DFT results

Task: estimate the r2SCAN meta-GGA result for TbInGe2O7 (C2).
Answer: cell volume per atom 13.4 Å3/atom

Task: estimate the DFT (PBEsol) result for Zr2TaGe2 (P4/mbm).
Answer: cell volume per atom 17.9 Å3/atom

Q: What does B3LYP give for Mg31PdGe16 (I-43m)?
A: The cell volume per atom is 21.9 Å3/atom.

Q: What does r2SCAN meta-GGA give for Sn3O4 (P21/c)?
A: The cell volume per atom is 16.8 Å3/atom.

Task: estimate the r2SCAN+U+rVV10 result for Mn3In2Cl8 (R-3m).
Answer: cell volume per atom 27.3 Å3/atom

Task: estimate the r2SCAN0 result for Sn8Ge7MoF48 (Fmmm).
Answer: cell volume per atom 18.2 Å3/atom

Q: What does HSE06 hybrid DFT give for Na2ZnSnSe4 (I-4)?
A: The cell volume per atom is 28.8 Å3/atom.

Q: What does HSEsol give for cubic BAs (F-43m) (no spin)?
A: The cell volume per atom is 13.4 Å3/atom.
Measurements on BAs (F-43m) find a volume of 13.63 Å³/atom (diffraction).

Task: estimate the r2SCAN+rVV10 result for La4Ni3Sn8 (Pmm2).
Answer: cell volume per atom 24.5 Å3/atom

Q: What does rev-vdW-DF2 give for SiS2 (P21/c)?
A: The cell volume per atom is 22.8 Å3/atom.
As measured, SiS2 (I-42d) has a volume of 21.34 Å³/atom (diffraction).

Task: estimate the r2SCAN meta-GGA result for Ti3Ga4 (P2/m).
Answer: cell volume per atom 15.5 Å3/atom

Q: What does r2SCAN meta-GGA give for Ti3Ni2 (Pmmm)?
A: The cell volume per atom is 14.1 Å3/atom.

Q: What does r2SCAN meta-GGA give for Cs4OBr2 (I4/mmm)?
A: The cell volume per atom is 43.2 Å3/atom.

Q: What does r2SCAN meta-GGA give for Ti4FeZn (P4/mmm)?
A: The cell volume per atom is 15.1 Å3/atom.

Task: estimate the r2SCAN+rVV10 result for La4PbSb2 (I-42d).
Answer: cell volume per atom 33.1 Å3/atom

Task: estimate the r2SCAN meta-GGA result for LaPdTl (P-62m).
Answer: cell volume per atom 24.6 Å3/atom
Experiment gives it a volume of 24.02 Å³/atom (diffraction).

Q: What does HSE06 hybrid DFT give for Cs2Te4O9 (I-42d)?
A: The cell volume per atom is 20.3 Å3/atom.

Q: What does r2SCAN meta-GGA give for Lu2Sn2O7 (Fd-3m)?
A: The cell volume per atom is 12.4 Å3/atom.

Q: What does r2SCAN meta-GGA give for TaPt12Sn3 (P4/mmm)?
A: The cell volume per atom is 16.2 Å3/atom.

Task: estimate the r2SCAN+rVV10 result for AgSb15Si16Te48 (R3).
Answer: cell volume per atom 32.0 Å3/atom

Q: What does r2SCAN meta-GGA give for RuCuGe24Si32P6 (P1)?
A: The cell volume per atom is 20.7 Å3/atom.

Task: estimate the r2SCAN meta-GGA result for HfZr4N4 (I4/m).
Answer: cell volume per atom 13.3 Å3/atom

Q: What does HSEsol give for Y2Ti3O9 (Pnma)?
A: The cell volume per atom is 11.4 Å3/atom.

Task: estimate the r2SCAN meta-GGA result for Ti3C2Se2 (R-3m).
Answer: cell volume per atom 14.9 Å3/atom

Task: estimate the r2SCAN meta-GGA result for Sc3RhZn2 (Cmmm).
Answer: cell volume per atom 17.8 Å3/atom

Task: estimate the HSE06+D3 result for Y2GeI2 (R-3m).
Answer: cell volume per atom 30.8 Å3/atom

Q: What does HSE06 hybrid DFT give for Cu2SnSeS2 (Cmc21)?
A: The cell volume per atom is 21.4 Å3/atom.

Q: What does r2SCAN meta-GGA give for Pd8Ge2As (C2/m)?
A: The cell volume per atom is 15.2 Å3/atom.

Task: estimate the HSE06 hybrid DFT result for Nd2Hf2O7 pyrochlore.
Answer: cell volume per atom 13.8 Å3/atom

Task: estimate the r2SCAN meta-GGA result for Hf6OsBi2 (P-62m).
Answer: cell volume per atom 21.9 Å3/atom

Task: estimate the r2SCAN meta-GGA result for MnNbCl6 (P-31c).
Answer: cell volume per atom 26.8 Å3/atom

Q: What does r2SCAN meta-GGA give for D03 Fe3Co (Fm-3m)?
A: The cell volume per atom is 11.4 Å3/atom.